DFT results

diamond-cubic Ge [Fd-3m] by revPBE -> atomic volume 24.4 Å3/atom [experimental value: volume = 22.63 Å³/atom (298 K, diffraction)]
tetragonal GeBi2S2Te2 [I-4m2] by MACE-MPA-0 (machine-learned potential) -> atomic volume 30.1 Å3/atom
rhombohedral Hg2Cd2S3Se [R3m] by DFT-PBE -> atomic volume 27.4 Å3/atom
stannite GaZn2CuS4, +1.5% [001] uniaxial strain by DFT-PBEsol -> atomic volume 18.8 Å3/atom [experimental value: unstrained GaZn2CuS4 (I-42m): volume = 19.03 Å³/atom (299 K, diffraction)]
monoclinic FeOsSb3As [Pm], -3% [010] uniaxial strain by DFT-PBEsol -> atomic volume 18.8 Å3/atom
rhombohedral Al2Ni5Pt [R-3m], external pressure of 2 GPa by DFT-PBEsol -> atomic volume 11.6 Å3/atom
trigonal Li2NaF3 [P-3m1] by SevenNet-l3i5 (machine-learned potential) -> atomic volume 9.9 Å3/atom
hexagonal PbPt [P63/mmc] by DFT-PBE -> atomic volume 23.0 Å3/atom [experimental value: volume = 21.49 Å³/atom (diffraction)]
c-BP, -1.5% [111] uniaxial strain by PBE+D3(BJ) -> atomic volume 11.3 Å3/atom [experimental value: unstrained BP (F-43m): volume = 11.77 Å³/atom (diffraction)]
trigonal CuPt [P3m1], (0001)-plane biaxial strain: +1.5% by CHGNet 0.3.0 (machine-learned potential) -> atomic volume 14.2 Å3/atom
tetragonal Ni2LiF6 [P42nm] by PBE+U -> atomic volume 10.9 Å3/atom
orthorhombic Cu2CsBr3 [Cmcm], +1% [010] uniaxial strain by PET-OMAD-S (machine-learned potential) -> atomic volume 28.0 Å3/atom [experimental value: unstrained Cu2CsBr3 (Cmcm): volume = 29.52 Å³/atom (diffraction)]